Simulation summary

tetragonal Mg4 Sn3 Zn1 [#123] by PET-OMAD-S (machine-learned potential) → mean atomic volume 21.7 Å³ per atom
monoclinic Ag1 Au1 Ca1 Ge1 S4 [#5] by PET-OMAD-S (machine-learned potential) → mean atomic volume 21.8 Å³ per atom
orthorhombic F1 Nb2 O7 Sb1 [#65] by DFT-LDA → mean atomic volume 11.9 Å³ per atom
trigonal F6 Na2 Ti1 [#162] by GGA-PBEsol → mean atomic volume 13.0 Å³ per atom [lab value: F6 Na2 Ti1 (P-3m1): volume 13.93 Å³/atom (diffraction)]
ZrCoGe [P4/nmm] by r2SCAN meta-GGA → mean atomic volume 15.6 Å³ per atom
tetragonal Al5 Mn1 Pd4 [#123] by r2SCAN meta-GGA (remark: doubtful) → mean atomic volume 14.2 Å³ per atom
trigonal Ba2 O2 Se1 Te1 Zn2 [#156] by r2SCAN meta-GGA → mean atomic volume 24.5 Å³ per atom
cubic Co2 Mg1 Nb1 [#225] by SevenNet-0 (machine-learned potential) → mean atomic volume 13.9 Å³ per atom
tetragonal Be1 Cd3 Te4 [#121] by MACE-MPA-0 (machine-learned potential) → mean atomic volume 32.7 Å³ per atom
CuCdGaS3 [Cm] by PET-OMat-S (machine-learned potential) → mean atomic volume 21.3 Å³ per atom
orthorhombic Mn1 Sb1 Ti1 [#62] by PET-OMat-S (machine-learned potential) → mean atomic volume 17.5 Å³ per atom
tetragonal Ga2 Mo1 Nb2 [#127] by GGA-PBEsol → mean atomic volume 15.8 Å³ per atom